Within GGA-PBEsol, Rb2InBiI6 (R3) is found to have an elastic stiffness constant C13 of 11.23 GPa, an elastic stiffness constant C33 of 12.78 GPa, an elastic stiffness constant C44 of 7.82 GPa, a ν (Hill average) of 0.351, an aggregate compressional wave velocity V_P of 2.051 km/s and a transverse acoustic velocity v_T in polycrystalline form of 0.982 km/s.

Al2Ge2O7 (C2/m) was studied in SevenNet-l3i5 (machine-learned potential), where its frequency of the lowest Γ-point optical mode (negative values denote imaginary frequencies) equals -102.3 cm^-1.

Within HSE06 hybrid DFT, GaAl₂PSb₂ (P3m1, No. 156) (+2.4% biaxial strain parallel to (0001)) is found to have a calculated band-gap energy of 0.18 eV.

Within PET-OMat-S (machine-learned potential), HgMnSSe (Cm, No. 8) (remark: not the ground state) is found to have a Debye characteristic temperature from elastic data of 173.3 K.

B₃N₂P (C222, No. 21) was studied in HLE17, where its hole eff. mass (directional harmonic avg.) equals 0.463 m0.

Within HSE06+BSE, ZrSn₃O₈ (I4̄2m, No. 121) (remark: doubtful: differences from other cells or methods may come from unequal k-meshes, smearings or other settings) is found to have an index of refraction at 589 nm (excitons included) of 2.253.

Mg₄Rh₃Cu (R3̄m, No. 166) was studied in PET-OMat-S (machine-learned potential) (remark: without LO-TO splitting), where its highest phonon wavenumber at q = 0 (without LO–TO splitting) equals 310 cm^-1.

Within GGA-PBEsol, InAl2NAs2 (Imm2) is found to have a density of states N(E) averaged over approximately E_F ± 0.2 eV of 0.015 states/eV per atom.

Within PET-OMAD-S (machine-learned potential), gallium orthovanadate (Cmcm, No. 63) (remark: without LO-TO splitting) is found to have a highest phonon wavenumber at q = 0 (without LO–TO splitting) of 942 cm^-1.

Within vdW-DF-cx, SrMg₂F₆ (P3̄1m, No. 162) is found to have an effective mass of electrons of 0.53 m0.

LuZnPO (R-3m) was studied in DFT-LDA, where its effective mass of electrons equals 0.34 m0.

Within GGA-PBEsol, Cd₄SnSb (P4/mmm, No. 123) is found to have a volumetric mass density of 7.149 g/cc, a mean nearest-neighbour distance of 2.971 Å, a lattice constant a of 4.549 Å, a length of lattice vector c of 7.746 Å and an average distance from the Cd site to its 10 nearest neighbors of 3.256 Å.

Within GGA-PBEsol, CaAl₄ (I4/mmm, No. 139) is found to have a ΔE_f of -0.18 eV/atom.

Within PET-OMat-S (machine-learned potential), TiGaAl2 (I4/mmm) is found to have a frequency of the lowest Γ-point optical mode (negative values denote imaginary frequencies) of 140.3 cm^-1.

LaFe₂Ge₂ (I4/mmm, No. 139) was studied in DFT-LDA, where its volume per atom equals 16.4 Å³/atom.

Within HSE06 hybrid DFT, Gd₃CuAg₂O₆ (C2/m, No. 12) is found to have a calculated band-gap energy of 3.61 eV.

Within GGA-PBEsol, Pt₂CdGa (P4/mmm, No. 123) is found to have a Debye characteristic temperature from elastic data of 233.2 K.

Within HISS, TaIrNi (P63/mmc) (remark: without LO-TO splitting) is found to have a highest phonon wavenumber at q = 0 (without LO–TO splitting) of 250 cm^-1.

zinc-blende Si₀.₅Ge₀.₅ (+2.4% biaxial strain parallel to (110)) was studied in GGA-PBEsol, where its volume per atom equals 22.1 Å³/atom.

elemental tin (I4/mmm, No. 139) was studied in PET-MAD-S 1.6 (machine-learned potential), where its volume per atom equals 37.5 Å³/atom. Experiment gives Sn (I41/amd) a volume of 27.05 Å³/atom (diffraction).

Within mBEEF, tetragonal LiYO2 (I41/amd) is found to have a volume per atom of 12.9 Å³/atom. Measurements on LiYO2 (P21/c) find a volume of 12.87 Å³/atom (diffraction).

WPt2Se4Te2 (C2/m) was studied in rVV10, where its average distance from the W site to its 6 nearest neighbors equals 2.630 Å.

Hf₂WSi₆ (C222, No. 21) was studied in AM05, where its calculated band-gap energy equals 0.00 eV.

Ti₄CSb₂N (P3̄m1, No. 164) was studied in GGA-PBEsol, where its ΔE_f equals -0.99 eV/atom.

TiAl3-type TaPt₃ was studied in GGA-PBEsol (remark: without LO-TO splitting), where its highest phonon wavenumber at q = 0 (without LO–TO splitting) equals 171 cm^-1.

Within PBEsol+D3(BJ), In₂Al₃PAs₄ (I4̄m2, No. 119) (under 6 GPa pressure) is found to have a volume per atom of 22.0 Å³/atom.

Within BEEF-vdW, indium(II) sulfide (R3m, No. 160) is found to have a volume per atom of 29.2 Å³/atom. In the lab, InS (Pnnm) shows a volume of 23.29 Å³/atom (diffraction).

Au₂GeSb (R3̄m, No. 166) was studied in GGA-PBEsol (remark: without LO-TO splitting), where its highest phonon wavenumber at q = 0 (without LO–TO splitting) equals 144 cm^-1.

MgSc₃Ag₂ (P4/mmm, No. 123) was studied in r2SCAN meta-GGA, where its volume per atom equals 21.1 Å³/atom.

Rb₂AuI (R3̄m, No. 166) was studied in DFT-LDA, where its ΔE_f equals -0.92 eV/atom.

MnRuAl (P4/nmm, No. 129) was studied in HSE06 hybrid DFT (remark: without LO-TO splitting), where its highest phonon wavenumber at q = 0 (without LO–TO splitting) equals 390 cm^-1.

Within PET-OMat-S (machine-learned potential), In₆P₃AsSb₂ (P3m1, No. 156) (uniaxially strained by -1% along [11̄00]) is found to have a volume per atom of 30.1 Å³/atom.